Calculated properties

HSE06 predicts that SrAg₄Bi₃MnCr₁₅O₅₆ [P1, no. 1] has a calculated electronic band gap of 1.76 eV.
r2SCAN gives PdTiCl₆ [C2, no. 5] a volumetric mass density of 2.18 g/cm^3, an E_hull (compound itself excluded from the hull) of 28 meV per atom and a cohesive energy per atom of 3.44 eV/atom.
HSE06 gives CdInAsTe [Pmn21] a calculated electronic band gap of 0.74 eV.
r²SCAN, at 300 K with vibrations gives MoCrAl₃Si [C2, no. 5] a r2SCAN volume at 300 K including vibrational effects of 14.57 A^3/atom.
r2SCAN predicts that the point defect Nᵢ in CaAl₃ [P6₃/mmc, no. 194] has a single-atom nitrogen binding energy in the host of 1.65 eV, a change in cell volume induced by one extra nitrogen atom of 1.8 Å3 and a total magnetic moment of the cell with one extra N atom relative to the pristine cell of 0.00 μB.
r2SCAN gives BaCa₄O₅ [I4/m, no. 87] (face: (0 0 1)) a proportion of the equilibrium crystal habit covered by {001} faces of 36 %.
r2SCAN gives TiSi₃₉C₄₀ [Pm, no. 6] a formation energy of -0.29 eV/atom.
r2SCAN gives scandium aluminate [P6₃/mmc, no. 194] an average volume per atom of 10.3 A^3/atom. In experiments on ScAlO3 (Pnma), the volume is 9.30 Å³/atom (283 K, diffraction).
r²SCAN+rVV10 gives SrMg₂Te₃ [Pnma, no. 62] a shear modulus of 17 GPa and an E-modulus of 43 GPa.
r2SCAN gives InGaO₃ [C2/c, no. 15] an average volume per atom of 12.3 A^3/atom. In the lab, InGaO3 (P63/mmc) shows a volume of 11.42 Å³/atom (diffraction).
RPBE predicts that the (201) surface of Sc₂Ni₂In [P4/mbm, no. 127] has a RPBE ΔE_ads(*N) of -1.10 eV.
r2SCAN gives Ca₂MnTiO₆ [P2₁/c, no. 14] a formation energy of -3.05 eV/atom.
the study of a defect (r²SCAN, against HSE06's band edges) predicts that interstitial Ar in ZnSiN2 [P-4m2] has a ΔEf of the defect at midgap under optimal growth conditions for its formation of 10.80 eV and a formation energy of the interstitial with the Fermi level at midgap, referenced to the pure element of 10.80 eV.
r²SCAN+U predicts that Ni₃Mn₃V₄O₁₆ [C2, no. 5] (remark: the magnetic order is undecided) has a largest atomic magnetic moment of 4.12 μB, a net magnetization of 0.44 T and an E(lowest non-FM order) − E(FM) of -6 meV per magnetic atom.
r2SCAN gives CsBaBi₂Ta₃O₁₂ [R-3m, no. 166] a bulk modulus B of 50 GPa.
r²SCAN+rVV10 gives SrAgTeF [P4/nmm, no. 129] a volumetric mass density of 6.38 g/cm^3, an E_hull (compound itself excluded from the hull) of -25 meV per atom and a cohesive energy per atom of 4.30 eV/atom.